Simulation summary

HSE gives ScAu4Zn3 (P4/mmm) (on the lattice of TiAu4Zn3) a mean density of states in a window of roughly ±0.2 eV centred on EF of 0.280 states/eV per atom.
PET-OMat-S+D3(BJ) (machine-learned potential) gives tetragonal Al2GaN3 (P4/nmm) ((110) plane strained biaxially by -2.4%) a strain energy of 15.22 meV/atom and a ⟨σ∥⟩ (tension positive) of -12.49 GPa.
r²SCAN gives monoclinic Ag2Na4O3Rb2S (Pm) an atomic volume of 21.4 Å3/atom.
r²SCAN gives monoclinic O6SrW2 (C2/m) ((001) plane strained biaxially by -1%) a strain energy of 2.712 meV/atom and a ⟨σ∥⟩ (tension positive) of -3.068 GPa.
HSE predicts that orthorhombic Au4BaLaPd6 (Immm) has an atomic volume of 20.1 Å3/atom.
r²SCAN predicts that Mg2Si2PSb3 (C2) (remark: doubtful) has a direction-averaged optical dielectric constant of 10.49 and a long-wavelength refractive index n∞ averaged over polarisation directions of 3.240.
PET-OMat-S (machine-learned potential) gives Nb3Pd2 (I4/mmm) (+1.5% biaxial strain in the (001) plane) a strain energy of 6.741 meV/atom and a ⟨σ∥⟩ (tension positive) of 3.989 GPa.
r²SCAN-L predicts that orthorhombic B4Ir4LaLuN2 (Cmmm) (remark: doubtful: the cell and its end members may not have kept one structure) has a ΔE_mix vs. I4/mmm LaIr2B2N and I4/mmm LuIr2B2N of 6.472 meV/atom.
HSE gives orthorhombic NbW (Cmme) (remark: doubtful: it includes the strain energy of another functional's geometry) an enthalpy of formation of -0.03 eV atom⁻¹.
PET-OMAD-S (machine-learned potential) gives tetragonal Al2Zn3 (I4/mmm) a C44 of 11.45 GPa, a VRH Poisson's ratio of 0.384, a longitudinal acoustic velocity (polycrystalline average) of 4.479 km s⁻¹, an isotropic aggregate VS of 1.944 km s⁻¹ and a Debye temperature ΘD from the average sound velocity of 264.9 K.
r²SCAN gives monoclinic BeCu2GeSe2Te2 (C2) a density ρ of 5.639 g/cm³, a ⟨dNN⟩ of 2.375 angstrom, an a-axis lattice constant of 8.081 angstrom, a b of 11.17 angstrom, a cell length c of 5.695 angstrom and a conventional unit cell angle β of 134.6 degrees.
r²SCAN predicts that emplectite (BiCuS2) (at p = 1.5 GPa) has an a-axis lattice constant of 6.167 angstrom, a b of 3.884 angstrom, a cell length c of 14.33 angstrom, a density ρ of 6.514 g/cm³, a ⟨dNN⟩ of 2.355 angstrom and a d_min(S–first shell) of 2.269 angstrom. Experimentally, BiCuS2 (Pnma) has a = 6.141, b = 3.919, c = 14.524 Å (diffraction, on the paper's own axes). Experimentally, BiCuS2 (emplectite, Pnma) at ambient pressure has a density of 6.38 g/cm³ (298 K).
GGA-PBEsol gives tetragonal ordered Cs0.5Na0.5MgAs0.75P0.25 (I4mm) (at p = 4 GPa) an atomic volume of 24.3 Å3/atom.
r²SCAN+D3(BJ) gives monoclinic MgMoO4 (C2/c) (remark: doubtful) an electron effective mass of 4.33 m_e.
optB88-vdW gives hexagonal IrMgP (P-6m2) (remark: without LO-TO splitting) a top zone-centre optical mode of 397 cm⁻¹.
GGA-PBEsol predicts that tetragonal MoNiTi2 (P4/mmm) has a Debye temperature ΘD from the average sound velocity of 360.1 K.
GGA-PBEsol predicts that rhombohedral ordered In0.4Al0.6As0.6P0.4 (R3m) (at p = 4.5 GPa) has an atomic volume of 22.5 Å3/atom.
MACE-MPA-0 (machine-learned potential) predicts that orthorhombic BaO3Sn (Imma) has an atomic volume of 14.6 Å3/atom. Experimentally, BaO3Sn (Pm-3m) has a volume of 13.87 Å³/atom (diffraction).
MACE-MPA-0+D3(BJ) (machine-learned potential) gives triclinic AsF4 (P1) (at p = 6 GPa) an atomic volume of 12.2 Å3/atom.
Stillinger-Weber (force field) gives rhombohedral ordered Cd0.8Hg0.2Te (R3m) (at p = 8 GPa) an atomic volume of 29.1 Å3/atom.
PBE0 gives SrCaAl2Si2O8F2 (C2) a computed minimum direct band gap of 7.892 eV.
vdW-DF-cx gives monoclinic ordered CsPbBr1.5Cl1.5 (Cm) an electron effective mass of 0.68 m_e.
vdW-DF3-opt2 predicts that tetragonal Cu2HfSc (I4/mmm) has an atomic volume of 16.5 Å3/atom.
DFT-LDA predicts that monoclinic Ag3CuIn2 (P2/m) has an enthalpy of formation of 0.00 eV atom⁻¹.